Crystal	Space group	Functional	Theoretical electronic band gap [eV]	experiment
cubic LaAlO3	Pm-3m	r2SCANh	4.79	LaAlO3 (perovskite): band gap = 5.6 eV (d-state bandgap)
Ga5P3Se3	No. 25	r2SCAN+rVV10	1.07	-
ScVSi	P4/nmm	DFT-r2SCAN	0.00	-
Ti5Li4O12	No. 15	r2SCAN+U	3.33	Ti5Li4O12 (alloy, Fd-3m): band gap = 3.14 eV (film, 295 K, spectroscopic ellipsometry)
ZnCu2Sr2O2S2	No. 139	DFT-HSE06	2.33	band gap = 2.5 eV
PbSrO2	No. 15	DFT-HSE06	2.24	-
Pt2MnSe6	No. 12	DFT-HSE06	0.70	-
Y2SnTe	P4/mmm	DFT-HSE06	0.00	-